Calculated properties

When AlAs (aluminium arsenide) is calculated with PBE, the volume per atom is 23.6 Å3/atom. When it is measured, the volume is 22.67 Å³/atom (diffraction).
We ran BKS (force field) on rutile-type silicon(IV) oxide and found that its volume per atom is 7.6 Å3/atom. As measured, it has a volume of 7.75 Å³/atom (diffraction).
When Ga4As3P (P-43m) is calculated with LDA, the volume per atom is 21.4 Å3/atom.
When HfSiC$_{2}$ (R3m) (+1.2% biaxial strain in the (0001) plane) is calculated with PBEsol, the volume per atom is 13.2 Å3/atom.
When fcc lanthanum metal (-2% biaxial strain in the (001) plane) is calculated with CHGNet 0.3.0 (machine-learned potential), the volume per atom is 37.5 Å3/atom. In the lab, unstrained La (Fm-3m) shows a volume of 37.13 Å³/atom (diffraction).
We ran r2SCAN on B11 TiAu (P4/nmm) and found that its volume per atom is 16.9 Å3/atom. Measurements on TiAu (Pm-3m) find a volume of 17.23 Å³/atom (diffraction).
We ran PBE on BaHg (Pm-3m) and found that its volume per atom is 38.2 Å3/atom.
We ran SevenNet-l3i5 (machine-learned potential) on HfZr$_{2}$TiN$_{4}$ (I-4m2) and found that its volume per atom is 11.5 Å3/atom.
We ran PET-OMAD-S (machine-learned potential) on Mg$_{3}$SbAs (C2/m) and found that its volume per atom is 23.4 Å3/atom.
When VZrC$_{2}$ (R-3m) is calculated with r2SCAN, the volume per atom is 10.9 Å3/atom.
When PbSe$_{2}$ (lead diselenide) (P4$_{2}$/mnm) is calculated with LDA, the volume per atom is 30.1 Å3/atom.
We ran PBE+D3(BJ) on ZnTe (F-43m) (+1.6% biaxial strain in the (001) plane) and found that its volume per atom is 29.0 Å3/atom. In the lab, unstrained ZnTe (F-43m) shows a volume of 28.22 Å³/atom (diffraction).
When ordered Cd$_{0.5}$Zn$_{0.5}$O (P3m1) is calculated with PBE, the volume per atom is 14.5 Å3/atom.
We ran GFN1-xTB (tight binding) on Cu (copper) (at 4 GPa) and found that its volume per atom is 13.3 Å3/atom. Measurements on Cu (Fm-3m) at ambient pressure find a volume of 11.81 Å³/atom (diffraction).
When BaMg$_{2}$Si$_{2}$ (I4/mmm) is calculated with optB88-vdW, the volume per atom is 24.1 Å3/atom. When BaMg2Si2 (I4/mmm) is measured, the volume is 23.98 Å³/atom (diffraction).
When Cu3Au-type ScPt$_{3}$ is calculated with WC, the volume per atom is 15.5 Å3/atom. Experimentally, ScPt3 (Pm-3m) has a volume of 15.45 Å³/atom (diffraction).
We ran PBE on VNb (Pm-3m) and found that its volume per atom is 15.9 Å3/atom.
We ran PBE on carobbiite (potassium fluoride) and found that its volume per atom is 19.7 Å3/atom. In the lab, it shows a volume of 19.11 Å³/atom (diffraction).
When ZnHgSe2 (P3m1) is calculated with PBEsol, the volume per atom is 25.6 Å3/atom.
We ran r2SCAN on Ga4SbAs3 (P-43m) and found that its volume per atom is 24.3 Å3/atom.
When InAuAgSb (P3m1) is calculated with r2SCAN, the volume per atom is 23.1 Å3/atom.
When YGa$_{2}$ (P6/mmm) is calculated with PET-OMAD-S (machine-learned potential), the volume per atom is 20.2 Å3/atom. When it is measured, the volume is 21.10 Å³/atom (diffraction).
We ran PBE+D3(BJ) on 1T-stannic sulfide (-0.75% uniaxial strain along [1-100]) and found that its volume per atom is 22.4 Å3/atom.
We ran MACE-MPA-0 (machine-learned potential) on Ti$_{2}$CGe MAX phase (-0.75% uniaxial strain along [0001]) and found that its volume per atom is 13.3 Å3/atom.
We ran PBE on antifluorite dimagnesium silicide and found that its volume per atom is 21.8 Å3/atom. In the lab, Mg2Si (Fm-3m) shows a volume of 21.34 Å³/atom (diffraction).
When KO$_{3}$Br (R3m) is calculated with PET-OMAD-S (machine-learned potential), the volume per atom is 16.8 Å3/atom. In the lab, it shows a volume of 16.95 Å³/atom (diffraction).
We ran PET-OMat-S (machine-learned potential) on SnGeSSe (R3m) (-1.5% biaxial strain in the (0001) plane) and found that its volume per atom is 24.6 Å3/atom.
When EuGe2-type calcium disilicide is calculated with PET-OMat-S (machine-learned potential), the volume per atom is 21.4 Å3/atom. In the lab, it shows a volume of 22.25 Å³/atom (diffraction).
When hexagonal diamond elemental tin (P6$_{3}$/mmc) is calculated with PBE, the volume per atom is 36.7 Å3/atom. Experimentally, Sn (I41/amd) has a volume of 27.05 Å³/atom (diffraction).
When LaAl$_{2}$Ge$_{2}$ (P-3m1) is calculated with PBEsol, the volume per atom is 22.0 Å3/atom. Experimentally, it has a volume of 22.43 Å³/atom (diffraction).
We ran PBE on PdSe (P63/mmc) and found that its volume per atom is 18.7 Å3/atom. Measurements on PdSe (P42/mbc) find a volume of 19.50 Å³/atom (153 K, diffraction).
We ran PBEsol on hcp elemental lithium (P6$_{3}$/mmc) and found that its volume per atom is 20.1 Å3/atom. When it is measured, the volume is 21.34 Å³/atom (78 K, diffraction).